First-principles data

Ca2MgO3 (space group P-3m1) by r²SCAN -> lowest zone-center optical phonon frequency (negative if imaginary) 166.3 1/cm, one-third of the trace of the high-frequency dielectric tensor 3.453, n<sub>∞</sub> (orientational average) 1.858, birefringence (n<sub>e</sub> − n<sub>o</sub>) -0.001
TiP-type MoC, under an applied pressure of 4 GPa by HISS -> atomic volume 10.0 Å³/atom
Ta<sub>2</sub>Nb<sub>4</sub>CN<sub>2</sub> (space group C2) by GGA-PBEsol -> compression modulus 280 GPa
SrMg<sub>2</sub>PAs (space group P3m1) by GLLB-SC -> CBM effective mass 0.41 m0
ScCd<sub>3</sub>AlO<sub>6</sub> (space group R3m), under an applied pressure of 8 GPa by HSE06 -> theoretical E<sub>g</sub> 2.15 eV
NbWB<sub>2</sub> (space group Amm2) by r²SCAN -> atomic volume 10.8 Å³/atom
YScTe (space group P4/nmm) by r²SCAN -> phonon resistivity ρ<sub>ph</sub> perpendicular to c at room temperature 36.78 uOhm cm, phonon resistivity ρ<sub>ph</sub> parallel to c at room temperature 58.87 uOhm cm, EPC constant λ 0.345, electronic mean free path at room temperature 4.380 nm
Sc<sub>2</sub>InYN<sub>4</sub> (space group R-3m) by GGA-PBEsol -> atomic volume 12.3 Å³/atom
MoCo<sub>3</sub> (space group Pmmn) by GGA-PBEsol -> formation enthalpy -0.08 eV per atom; vs observed: MoCo3 (P63/mmc): formation enthalpy = -21.2 kJ/mol (298 K, solid-electrolyte emf data)
corundum V2O3 (space group R-3c), +2% biaxial strain in the (11-20) plane by HSE06 (remark: doubtful: it relaxed to a cell whose proportions differ from the given one's by over 8%) -> theoretical E<sub>g</sub> 1.17 eV; vs observed: unstrained V2O3 (monoclinic, antiferromagnetic insulator, C2/c): band gap = 0.75 eV (single crystal, optical conductivity)
scheelite-type BiAsO<sub>4</sub> by mBJ -> theoretical E<sub>g</sub> 4.37 eV
CdInAsS (space group R3m) by r2SCAN0 -> theoretical minimum direct energy gap 1.873 eV